DFT results

Within PBEsol, CaCu5-type Co$_{5}$La (remark: doubtful) is found to have a density of states N(E) averaged over approximately E$_{F}$ ± 0.2 eV of 1.548 states/eV per atom.

Within PBEsol, In2GaAlSe6 [P-6m2] is found to have a formation energy from the elements of -0.5 eV per atom.

Within GW (G0W0 from PBE), MgO ((111) plane strained biaxially by +1.6%, remaining dimensions unchanged) is found to have a computed band-gap energy of 6.4 eV. Measurements on unstrained MgO (Fm-3m) find a band gap of 7.77 eV (reflectance).

BiVS4 [P2/m] (+1.5% uniaxial strain along [010], other dimensions held) was studied in PBE+D3(BJ), where its mean NN distance equals 2.423 Å, its shortest Bi nearest-neighbour distance equals 2.723 Å and its longest Bi–X distance (X = first-shell neighbor) equals 2.728 Å.